Computed values

Crystal & Symmetry & Case & Functional & Atomic volume [Å³/atom] & expt. \\
\hline
Lu2RhCuGe4 & Amm2 & -1% uniaxial strain along [010] & PBEsol & 17.7 & - \\
ordered Sc₀.₂Al₀.₈N & Immm, orthorhombic & - & MACE-MPA-0 (machine-learned potential) & 9.2 & - \\
barium aluminum oxide & P6₃22, hexagonal & -1.2% isotropic strain within the (0001) plane & PBEsol & 14.6 & unstrained BaAl2O4 (P6322): volume = 14.82 Å³/atom (diffraction) \\
Ca₂LiPt₄Ge₃ & P-4m2, tetragonal & - & MACE-MPA-0 (machine-learned potential) & 18.8 & - \\
LiHg₂TlO₄ & I-42m, tetragonal & - & HSE06 & 15.7 & - \\
Eu₄MgZn₃Ge₄ & Imm2, orthorhombic & - & SevenNet-0 (machine-learned potential) & 23.6 & - \\
La₂YCu₃O₆ & C2/m, monoclinic & +3% isotropic strain within the (001) plane & PBEsol & 17.1 & - \\
InGa₂Sc₃N₆ & Amm2, orthorhombic & +1% isotropic strain within the (001) plane & r2SCAN & 13.0 & - \\